First-principles data

Task: estimate the hybrid DFT (HSE06) result for Ag4AlTe2I3 (I-4m2).
Answer: calculated band-gap energy 1.68 eV

Q: What does DFT (r2SCAN) give for BPt₁₂Sc₄ (Im3̄m, cubic)?
A: The calculated band-gap energy is 0.00 eV.

Task: estimate the hybrid DFT (HSE06) result for Hf₄KLa₃O₂₄Sb₂Te₂ (P3̄, trigonal).
Answer: calculated band-gap energy 4.99 eV

Task: estimate the DFT (r2SCAN) result for Ge₁₆OZr₂₀ (C2/m, monoclinic) (spin polarisation off).
Answer: calculated band-gap energy 0.00 eV

Q: What does DFT (PBEsol) give for Ti3NbC2N2 (R-3m)?
A: The calculated band-gap energy is 0.00 eV.

Q: What does HSEsol give for AuBi₇Cl₄₈K₂₄ (P1̄, triclinic)?
A: The calculated band-gap energy is 2.06 eV.

Q: What does hybrid DFT (HSE06) give for O₂Ti (C2/m, monoclinic)?
A: The calculated band-gap energy is 3.76 eV.
As measured, O2Ti (phase not stated) has a band gap of 3.1 eV (approximate).

Q: What does DFT (r2SCAN) give for GaH₂TcTh (Cmcm, orthorhombic)?
A: The calculated band-gap energy is 0.00 eV.

Task: estimate the hybrid DFT (HSE06) result for La₄O₄S₂Se (Amm2, orthorhombic).
Answer: calculated band-gap energy 3.17 eV

Task: estimate the hybrid DFT (HSE06) result for As₂Ge₂Te₅ (P3̄m1, trigonal).
Answer: calculated band-gap energy 0.44 eV

Task: estimate the r²SCAN+rVV10 result for BaCoGeO (P4/nmm).
Answer: calculated band-gap energy 0.00 eV

Task: estimate the hybrid DFT (HSE06) result for LiCdZn7GaSe8S2 (P2/m).
Answer: calculated band-gap energy 1.97 eV

Q: What does hybrid DFT (HSE06) give for Cs3Mg3CH3Br8 (Ama2)?
A: The calculated band-gap energy is 5.16 eV.

Task: estimate the DFT (r2SCAN) result for BaLa₃Sb₃ (R3c, rhombohedral).
Answer: calculated band-gap energy 0.00 eV

Q: What does hybrid DFT (HSE06) give for ILaO (R3̄m, rhombohedral)?
A: The calculated band-gap energy is 3.36 eV.
In experiments on ILaO (P4/nmm), the band gap is 4.82 eV (powder, diffuse reflectance).

Task: estimate the DFT (r2SCAN) result for CoTe₄W (Pmn2₁, orthorhombic).
Answer: calculated band-gap energy 0.00 eV

Task: estimate the DFT (r2SCAN) result for B₂NiTa (Cmcm, orthorhombic).
Answer: calculated band-gap energy 0.00 eV

Q: What does DFT (r2SCAN) give for B₄C₁₂Ta₁₃V (P3̄m1, trigonal)?
A: The calculated band-gap energy is 0.00 eV.

Q: What does hybrid DFT (HSE06) give for 2H-BaMnO₃ (P6₃/mmc, hexagonal)?
A: The calculated band-gap energy is 3.92 eV.

Task: estimate the r²SCAN+rVV10 result for Sr3LaO4 (Pm-3m).
Answer: calculated band-gap energy 0.00 eV

Q: What does r²SCAN+rVV10 give for O₈PbSr₇ (Fm3̄m, cubic)?
A: The calculated band-gap energy is 3.04 eV.

Task: estimate the r²SCAN+D4 result for AlS (P6₃/mmc, hexagonal).
Answer: calculated band-gap energy 1.75 eV

Q: What does DFT (r2SCAN) give for C₃₆GeSi₃₅ (P3m1, trigonal)?
A: The calculated band-gap energy is 0.53 eV.

Task: estimate the r²SCAN+rVV10 result for CsBiTe2 (C2/c).
Answer: calculated band-gap energy 1.27 eV

Task: estimate the hybrid DFT (HSE06) result for ordered In₃AsSe₂.₅S₀.₅ (P1, triclinic).
Answer: calculated band-gap energy 1.38 eV

Q: What does DD-RSH-CAM with spin-orbit coupling give for Na₂PdSe₂ (Cmc2₁, orthorhombic)?
A: The calculated band-gap energy is 2.01 eV.

Task: estimate the hybrid DFT (HSE06) result for Cu2TeSe2 (C2).
Answer: calculated band-gap energy 0.43 eV

Q: What does r²SCAN+rVV10 give for B1 CNb?
A: The calculated band-gap energy is 0.00 eV.
In the lab, it shows a band gap of 0 eV (a metal, no gap).

Task: estimate the hybrid DFT (HSE06) result for Cd2Zn2PSe2I (Pc).
Answer: calculated band-gap energy 2.14 eV

Task: estimate the DFT (PBEsol) result for CsOSc₂Te₂ (P4/mmm, tetragonal).
Answer: calculated band-gap energy 0.00 eV

Task: estimate the DFT (r2SCAN) result for BaMg₂Pt₃ (P6/mmm, hexagonal).
Answer: calculated band-gap energy 0.00 eV

Task: estimate the HSE06+D3 result for Cd₇ClHS₇ (P2₁/m, monoclinic).
Answer: calculated band-gap energy 2.42 eV